Calculated properties

## Mn1 O1 (space group I-4m2, #119)
HSE06 results
highest zone-centre vibrational wavenumber from HSE06, excluding the LO shift: 389 cm⁻¹
IR intensity of the strongest mode (HSE06): 726 km/mol per formula unit
volume-normalised total infrared band strength at the HSE06 level: 38.88 km/mol per Å³
strongest IR line intensity normalized to the sum of all IR intensities, calculated with HSE06: 71 %
HSE06 frequency of the most intense IR mode: 389 cm⁻¹
measured: Mn1 O1 (Fm-3m): highest zone-centre phonon 267 cm⁻¹ (295 K, infrared reflectivity)

## Ba2NiWO6 (space group Fm-3m)
HSE06 results
highest zone-centre vibrational wavenumber from HSE06, excluding the LO shift: 833 cm⁻¹
IR intensity of the strongest mode (HSE06): 4943 km/mol per formula unit
volume-normalised total infrared band strength at the HSE06 level: 79.45 km/mol per Å³
strongest IR line intensity normalized to the sum of all IR intensities, calculated with HSE06: 47 %
HSE06 frequency of the most intense IR mode: 320 cm⁻¹
measured: highest zone-centre phonon 816 cm⁻¹ (powder, Raman)

## In1 S1 Sb1 (space group C2/m, #12)
HSE06+D3 results
highest zone-centre vibrational wavenumber from HSE06, excluding the LO shift: 289 cm⁻¹
HSE06 differential Raman cross section per unit volume of the most intense peak above 50 cm⁻¹: 8641.3 10⁻⁹ per cm and steradian
integrated intensity of the strongest Raman mode normalized to the total spectral area, calculated with HSE06: 36 %
sum of HSE06 scattering efficiencies of all Raman peaks above 50 cm⁻¹ excluding longitudinal optical phonons: 23857.5 10⁻⁹ per cm and steradian
position of the strongest Raman peak (HSE06): 195 cm⁻¹

## Ce1 O4 Sr2 (space group Pbam, #55)
HSE06 results
highest zone-centre vibrational wavenumber from HSE06, excluding the LO shift: 587 cm⁻¹
IR intensity of the strongest mode (HSE06): 1947 km/mol per formula unit
volume-normalised total infrared band strength at the HSE06 level: 48.09 km/mol per Å³
strongest IR line intensity normalized to the sum of all IR intensities, calculated with HSE06: 36 %
HSE06 frequency of the most intense IR mode: 253 cm⁻¹

## PdF2-type NiF2 (space group Pa-3, #205)
HSE06 results
highest zone-centre vibrational wavenumber from HSE06, excluding the LO shift: 451 cm⁻¹
IR intensity of the strongest mode (HSE06): 457 km/mol per formula unit
volume-normalised total infrared band strength at the HSE06 level: 21.37 km/mol per Å³
strongest IR line intensity normalized to the sum of all IR intensities, calculated with HSE06: 69 %
HSE06 frequency of the most intense IR mode: 346 cm⁻¹

## Fe1 K2 O6 Se2 (space group R-3m, #166)
HSE06 results
highest zone-centre vibrational wavenumber from HSE06, excluding the LO shift: 841 cm⁻¹
IR intensity of the strongest mode (HSE06): 1356 km/mol per formula unit
volume-normalised total infrared band strength at the HSE06 level: 27.01 km/mol per Å³
strongest IR line intensity normalized to the sum of all IR intensities, calculated with HSE06: 30 %
HSE06 frequency of the most intense IR mode: 744 cm⁻¹

## S4 Sn1 Sr3 (space group R3m, #160)
HSE06 results
highest zone-centre vibrational wavenumber from HSE06, excluding the LO shift: 220 cm⁻¹
IR intensity of the strongest mode (HSE06): 1611 km/mol per formula unit
volume-normalised total infrared band strength at the HSE06 level: 15.47 km/mol per Å³
strongest IR line intensity normalized to the sum of all IR intensities, calculated with HSE06: 48 %
HSE06 frequency of the most intense IR mode: 187 cm⁻¹

## Suzuki-type Li6MgCl8 (space group Fm-3m)
HSE06 results
highest zone-centre vibrational wavenumber from HSE06, excluding the LO shift: 393 cm⁻¹
IR intensity of the strongest mode (HSE06): 3775 km/mol per formula unit
volume-normalised total infrared band strength at the HSE06 level: 18.08 km/mol per Å³
strongest IR line intensity normalized to the sum of all IR intensities, calculated with HSE06: 77 %
HSE06 frequency of the most intense IR mode: 166 cm⁻¹

## Cd1 O3 Zn2 (space group Cmc21, #36)
HSE06+D3 results
highest zone-centre vibrational wavenumber from HSE06, excluding the LO shift: 558 cm⁻¹
strongest IR line intensity normalized to the sum of all IR intensities, calculated with HSE06: 31 %
IR intensity of the strongest mode (HSE06): 946 km/mol per formula unit
volume-normalised total infrared band strength at the HSE06 level: 39.80 km/mol per Å³
HSE06 frequency of the most intense IR mode: 393 cm⁻¹

## double half-Heusler Ti2Ni2InSb
HSE06 results
highest zone-centre vibrational wavenumber from HSE06, excluding the LO shift: 274 cm⁻¹

## ilmenite-type TiSnO3
HSE06+D3 results
highest zone-centre vibrational wavenumber from HSE06, excluding the LO shift: 730 cm⁻¹
strongest IR line intensity normalized to the sum of all IR intensities, calculated with HSE06: 34 %
IR intensity of the strongest mode (HSE06): 2679 km/mol per formula unit
volume-normalised total infrared band strength at the HSE06 level: 106.43 km/mol per Å³
measured: highest zone-centre phonon 706 cm⁻¹ (powder, 300 K, Raman)

## F1 K1 (space group Fm-3m, #225)
HSE06 results
highest zone-centre vibrational wavenumber from HSE06, excluding the LO shift: 176 cm⁻¹
IR intensity of the strongest mode (HSE06): 293 km/mol per formula unit
volume-normalised total infrared band strength at the HSE06 level: 7.58 km/mol per Å³
strongest IR line intensity normalized to the sum of all IR intensities, calculated with HSE06: 100 %
HSE06 frequency of the most intense IR mode: 176 cm⁻¹
measured: highest zone-centre phonon 185.8 cm⁻¹

## Ba3 Li2 O16 P4 Zr1 (space group P3, #143)
HSE06 results
highest zone-centre vibrational wavenumber from HSE06, excluding the LO shift: 1246 cm⁻¹
IR intensity of the strongest mode (HSE06): 4310 km/mol per formula unit
volume-normalised total infrared band strength at the HSE06 level: 52.90 km/mol per Å³
strongest IR line intensity normalized to the sum of all IR intensities, calculated with HSE06: 22 %
HSE06 frequency of the most intense IR mode: 970 cm⁻¹

## Mn5H2F8 (space group C2/m)
HSE06 results
highest zone-centre vibrational wavenumber from HSE06, excluding the LO shift: 1136 cm⁻¹

## 1T-Li2NiO2
HSE06 results
highest zone-centre vibrational wavenumber from HSE06, excluding the LO shift: 599 cm⁻¹
IR intensity of the strongest mode (HSE06): 1346 km/mol per formula unit
volume-normalised total infrared band strength at the HSE06 level: 59.45 km/mol per Å³
strongest IR line intensity normalized to the sum of all IR intensities, calculated with HSE06: 55 %
HSE06 frequency of the most intense IR mode: 539 cm⁻¹

## K3Ni2SbO6 (space group P6322)
HSE06 results
highest zone-centre vibrational wavenumber from HSE06, excluding the LO shift: 625 cm⁻¹

## F1 K5 Ni2 O4 (space group P4/nmm, #129)
HSE06 results
highest zone-centre vibrational wavenumber from HSE06, excluding the LO shift: 913 cm⁻¹

## Cu1 Pr1 Ra1 S3 (space group Pnma, #62)
HSE06 results
highest zone-centre vibrational wavenumber from HSE06, excluding the LO shift: 304 cm⁻¹
IR intensity of the strongest mode (HSE06): 470 km/mol per formula unit
volume-normalised total infrared band strength at the HSE06 level: 13.72 km/mol per Å³
strongest IR line intensity normalized to the sum of all IR intensities, calculated with HSE06: 21 %
HSE06 frequency of the most intense IR mode: 154 cm⁻¹